Computed values

According to BEEF-vdW, rock-salt RbF (Fm-3m) (remark: without LO-TO splitting) has a highest phonon wavenumber at q = 0 (without LO–TO splitting) of 125 cm⁻¹. When RbF (Fm-3m) is measured, the highest zone-centre phonon is 156 cm⁻¹ (far-infrared reflection).
At the r2SCAN+D4 level, zircon-type TmPO4 (remark: without LO-TO splitting) shows a highest phonon wavenumber at q = 0 (without LO–TO splitting) of 1075 cm⁻¹. When TmPO4 (I41/amd) is measured, the highest zone-centre phonon is 1061 cm⁻¹ (295 K, micro-Raman).
At the PBEsol, harmonic, on the crystal relaxed again in that level, delafossite CrCuO2 (remark: without LO-TO splitting) shows a highest phonon wavenumber at q = 0 (without LO–TO splitting) of 686 cm⁻¹. In the lab, it shows a highest zone-centre phonon of 702.7 cm⁻¹ (3-layer polytype, powder, Raman).
At the revPBE level, scheelite SrWO4 (I41/a) (remark: without LO-TO splitting) shows a highest phonon wavenumber at q = 0 (without LO–TO splitting) of 893 cm⁻¹. In the lab, SrWO4 (I41/a) shows a highest zone-centre phonon of 921 cm⁻¹ (room-temperature Raman scattering).
At the MS2 level, YAG (Al5Y3O12) (Ia-3d) (remark: without LO-TO splitting) shows a highest phonon wavenumber at q = 0 (without LO–TO splitting) of 861 cm⁻¹. Experimentally, it has a highest zone-centre phonon of 857 cm⁻¹ (garnet, powder, 300 K, Raman spectroscopy).
According to r2SCAN+U, harmonic, inverse spinel Fe2MgO4 (Imma) (remark: without LO-TO splitting) has a highest phonon wavenumber at q = 0 (without LO–TO splitting) of 703 cm⁻¹.
At the GGA-PBE level, rock-salt CoO (Fm-3m) (remark: without LO-TO splitting) shows a highest phonon wavenumber at q = 0 (without LO–TO splitting) of 353 cm⁻¹. As measured, CoO (Fm-3m) has a highest zone-centre phonon of 336 cm⁻¹ (at room temperature, by infrared reflectivity, on a single crystal).
At the DFT-LDA level, zinc-blende AlP (F-43m) (remark: without LO-TO splitting) shows a highest phonon wavenumber at q = 0 (without LO–TO splitting) of 440 cm⁻¹. Experiment gives it a zone-centre TO phonon of 13.2 THz.
According to HSE, PbFCl-type BiOBr (remark: without LO-TO splitting) has a highest phonon wavenumber at q = 0 (without LO–TO splitting) of 499 cm⁻¹.
According to revTPSS, rock-salt RbBr (remark: without LO-TO splitting) has a highest phonon wavenumber at q = 0 (without LO–TO splitting) of 77 cm⁻¹. As measured, RbBr (Fm-3m) has a highest zone-centre phonon of 88 cm⁻¹ (film, far-infrared transmission).
At the optB86b-vdW level, K2SO4 (Pnma) (remark: without LO-TO splitting) shows a highest phonon wavenumber at q = 0 (without LO–TO splitting) of 1117 cm⁻¹. When it is measured, the highest zone-centre phonon is 1146 cm⁻¹ (powder, Raman).
At the vdW-DF-cx level, ilmenite-type TiCoO3 (remark: without LO-TO splitting) shows a highest phonon wavenumber at q = 0 (without LO–TO splitting) of 649 cm⁻¹. In the lab, it shows a highest zone-centre phonon of 695 cm⁻¹ (powder, Raman spectroscopy).